Simulation summary

| Formula | Space group | System | Functional | Remark | Result | experiment |
|---|---|---|---|---|---|---|
| sodium lithium carbide NaLiC2 | C2/c | - | rev-vdW-DF2 | - | theoretical smallest valence-to-conduction band gap at the same k-point 3.620 eV | - |
| intermetallic Zr2Pd5Zn5 | Cm | +0.8% (001) biaxial strain | GGA-PBE | - | theoretical VBM–CBM gap 0.00 eV | - |
| intermetallic Fe6PdPt | P4/mmm | - | EAM (force field) | - | average volume per atom 12.3 Å^3/atom | - |
| SnSi3O8 | C2 | - | rigid-ion Morse (force field) | - | frequency of the lowest Γ-point optical mode (negative values denote imaginary frequencies) 87.46 cm-1 | - |
| manganese cobalt telluride MnCoTe2 | Pmma | -1% (001) biaxial strain | SevenNet-l3i5 (machine-learned potential) | - | average volume per atom 17.3 Å^3/atom | - |
| Zr3N4 | I-43d | - | PBE0 | - | theoretical VBM–CBM gap 3.29 eV | Zr3N4 (phase not stated): band gap 2.2 eV (approximate value) |
| Ga4TeSe3 | P3m1 | +1% uniaxial strain along [0001] | r2SCAN+D3(BJ) | - | conduction-band effective mass 0.13 m_0 | - |
| bismuth vanadium selenide BiVSe4 | P-6m2 | - | PBE+D3(BJ) | - | net magnetization 0.17 μB per atom | - |
| vanadium tantalum niobium sulfide VTa2NbS8 | Pmmm | -3% (001) biaxial strain | GGA-PBEsol | doubtful | strain-induced change in total energy 34.13 meV/atom | - |
| indium vanadium telluride InVTe4 | P2/m | +1.5% (001) biaxial strain | PBE+D3(BJ) | - | theoretical VBM–CBM gap 0.00 eV | - |
| LaLuS2Cl2 | R3m | pressurized to 6 GPa | GGA-PBE | - | a-axis length 4.618 Å; cell parameter along the c axis 22.33 Å; crystal density 5.422 g/cm^3; mean nearest-neighbour distance 2.722 Å; mean Lu-site bond distance (CN = 8) 2.773 Å | - |
| intermetallic NbTiIr4 | F-43m | - | PET-MAD-S 1.6 (machine-learned potential) | - | frequency of the lowest Γ-point optical mode (negative values denote imaginary frequencies) -116.0 cm-1 | - |
| HgSO4 | F-43m | pressurized to 6 GPa | HSE06@PBE | - | theoretical VBM–CBM gap 4.34 eV | HgSO4 (Pmn21) at ambient pressure: band gap 4.13 eV (298 K, UV-Vis-NIR transmittance) |
| intermetallic WPtNi | Imm2 | +2.4% shear deformation between [001] and [100] | SevenNet-0 (machine-learned potential) | - | strain-induced change in total energy 0.566 meV/atom; tangential stress 0.562 GPa | - |
| intermetallic FePtNi6 | Pmm2 | +2% equibiaxial strain in (010), other strain components zero | GGA-PBEsol | - | net magnetization 0.86 μB per atom | - |
| rock salt AgCl | Fm-3m | under uniaxial strain of -1.6% in the [001] direction | GGA-PBE | - | average volume per atom 22.0 Å^3/atom | unstrained AgCl (Fm-3m): volume 21.33 Å³/atom (diffraction) |
| Ga4P3N | P-43m | - | GGA-PBE | - | crystal density 4.377 g/cm^3; mean nearest-neighbour distance 2.185 Å; a-axis length 5.270 Å; Ga-site bond distance averaged over the first neighbor shell 2.083 Å | - |
| monoclinic InSe | - | - | PBE+D3(BJ) | - | conduction-band effective mass 0.20 m_0 | InSe (phase not stated): electron mass 0.143 m_e |
| gallium aluminum antimonide Ga3AlSb4 | R3m | - | GGA-PBEsol | - | average volume per atom 28.8 Å^3/atom | - |
| TiF2Cl2 | Cmmm | -0.5% (010) biaxial strain | PBE0 | - | theoretical VBM–CBM gap 3.28 eV | - |
| SnGeSi2O8 | Cmm2 | -3% uniaxial strain along [100] | GGA-PBE | - | a-axis length 6.019 Å; cell length b 6.327 Å; cell parameter along the c axis 5.876 Å; crystal density 5.572 g/cm^3; mean nearest-neighbour distance 1.822 Å; distance from silicon to the closest atom in its first coordination shell 1.771 Å | - |
| chromium sulfide CrS2 | Fd-3m | +3% equibiaxial strain in (001), other strain components zero | GGA-PBEsol | - | mean nearest-neighbour distance 2.328 Å; distance from sulfur to the closest atom in its first coordination shell 2.328 Å; largest S–ligand distance in the first coordination shell 2.341 Å | - |
| lithium silver indium telluride LiAgIn2Te4 | I-4 | - | PET-OMat-S (machine-learned potential) | - | average volume per atom 34.6 Å^3/atom | - |
| B1 CaO | - | - | rSCAN | - | theoretical smallest valence-to-conduction band gap at the same k-point 4.568 eV | smallest direct gap 6.88 eV (NaCl structure, 2 K, at X) |
| PbSnSSe | R3m | +1.6% biaxial strain in the (0001) plane | PBE+SOC | - | average volume per atom 27.6 Å^3/atom | - |
| γ-CuTi-type TiAg | - | - | GGA-PBEsol | - | density of states N(E) averaged over approximately E_F ± 0.2 eV 0.495 states/eV per atom | - |
| Al2NP | P3m1 | - | PET-OMat-S (machine-learned potential) | - | frequency of the lowest Γ-point optical mode (negative values denote imaginary frequencies) 148.8 cm-1 | - |
| 1T-HfS2 | P-3m1 | +1.5% biaxial strain in the (0001) plane | PBE+D3(BJ) | - | average volume per atom 22.0 Å^3/atom | - |
| magnesium zinc oxide Mg3Zn5O8 | Pm | +0.75% shear deformation between [001] and [010] | GGA-PBE | - | strain-induced change in total energy 0.097 meV/atom; tangential stress 0.317 GPa | - |
| MgCaO2 | R-3m | +2% biaxial strain in the (11-20) plane | GGA-PBEsol | - | theoretical smallest valence-to-conduction band gap at the same k-point 4.130 eV | - |
| AgCuMn2Sb2 | P-4m2 | - | GGA-PBE | - | density of states N(E) averaged over approximately E_F ± 0.2 eV 0.523 states/eV per atom; maximum atom-resolved spin moment 3.437 μB | - |
| ZrTi3O8 | P-4m2 | +2.4% biaxial strain in the (001) plane, other dimensions held | r²SCAN | - | theoretical VBM–CBM gap 2.29 eV | - |